First-principles data

| Crystal | Space group | System | measured | Method | Remark | Result |
|---|---|---|---|---|---|---|
| Sn$_{2}$ZrHfO$_{6}$ | R3m | - | - | r2SCAN | - | harmonic average of the effective mass of holes over crystal directions 0.965 m_e |
| ZrTi$_{3}$O$_{8}$ | C2/m | -2% biaxial strain parallel to (001) | - | LDA | - | computed band-gap energy 2.04 eV |
| La$_{2}$In | P6$_{3}$/mmc | - | - | PBEsol | - | mean atomic volume 31.0 A^3/atom |
| SmRu$_{3}$Si$_{2}$ | P6/mmm | - | - | MACE-MPA-0 (machine-learned potential) | - | heat of formation -0.66 eV/atom |
| InLiO | P4/mmm | - | - | PBE | - | heat of formation -1.11 eV/atom |
| YBa$_{2}$Cu$_{3}$O$_{7}$ | Pmmm | uniaxially strained by +2% along [100] | - | r2SCAN | - | applied uniaxial stress (σ > 0 for tension) 2.874 GPa |
| ZrNbCN | P4/mmm | +3.6% equibiaxial strain in (001), other strain components zero | - | PBEsol | - | mean nearest-neighbor separation 2.267 Å; min. N–1NN distance 2.267 Å; distance from N to its farthest first-shell neighbor 2.326 Å |
| TiTaSi$_{2}$ | P$\bar{6}$m2 | shear strain of +3.38% between the [11$\bar{2}$0] and [0001] directions | - | r2SCAN | - | mean nearest-neighbor separation 2.623 Å; min. Ta–1NN distance 2.661 Å; distance from Ta to its farthest first-shell neighbor 2.929 Å |
| NaBiSeTe | R3m | - | - | mBJ | - | computed band-gap energy 1.69 eV |
| CaPd$_{2}$Ge$_{2}$ | I4/mmm | +3% biaxial strain parallel to (001) | - | PET-OMAD-S (machine-learned potential) | - | energy difference ΔE with respect to the unstrained lattice 9.518 meV atom⁻¹; mean in-plane stress σ$_{∥}$ (positive = tensile) 2.648 GPa |
| C$_{2}$SiN$_{4}$ | Cc | - | - | PBE | - | lattice parameter along the a axis 5.936 Å; lattice constant b 8.738 Å; lattice parameter c 4.882 Å; density ρ 3.394 g cm⁻³; mean nearest-neighbor separation 1.451 Å; β (conventional cell) 123.3 degrees |
| Hf2PtCu | P4/mmm | - | - | PBE | - | lowest Γ-point phonon frequency excluding acoustic modes (imaginary reported as negative) 80.61 cm^-1 |
| TaSi$_{4}$C$_{3}$Ge$_{2}$ | P3m1 | - | - | rVV10 | - | mean atomic volume 14.7 A^3/atom |
| Hf$_{4}$Co$_{7}$Ge$_{6}$ | Im$\bar{3}$m | +1.2% biaxial strain parallel to (110) | - | PBEsol | doubtful: the average over energy may be far from the value at the Fermi level itself, and can even change the other way | density of states N(E) averaged over approximately E$_{F}$ ± 0.4 eV 0.463 states/eV per atom |
| NaLiSe | F-43m | -2.25% biaxial strain in the (001) plane | - | LDA | - | mean atomic volume 20.4 A^3/atom |
| SiGe | I$\bar{4}$m2 | uniaxially strained by +1% along [110] | Si0.5Ge0.5 (diamond-type random alloy, Fd-3m): highest zone-centre phonon = 490 cm⁻¹ (film, 300 K, Raman scattering) | r2SCAN | without LO-TO splitting | top zone-centre optical mode 476 cm^-1 |